First-principles data

## intermetallic MgAgAl4 (C2/m), +0.8% biaxial strain in the (001) plane
mBEEF results
mean atomic volume: 16.9 Å³/atom

## intermetallic ZrZnSn (P6_3/mmc)
LAK results
mean atomic volume: 20.5 Å³/atom

## Pb3S2Se (Immm)
OFR2 results
mean atomic volume: 26.7 Å³/atom

## Hf2ZrSSe5 (Cm), +2% biaxial strain in the (001) plane
vdW-DF3-opt1 results
calculated E_g^dir: 1.292 eV

## Al2SbAs (P4/mmm), +2.4% uniaxial strain along [110]
WC results
remark: without LO-TO splitting
ω_max(Γ): 279 cm⁻¹

## PbCdSn2Sb4 (I-4)
PBEsol results
mean atomic volume: 37.2 Å³/atom

## diamond cubic silicon
PBEsol results
mean atomic volume: 20.1 Å³/atom
experiment: volume = 20.02 Å³/atom (diffraction)

## KRb3Cl4F4 (Amm2)
HSE03 results
calculated E_g: 4.41 eV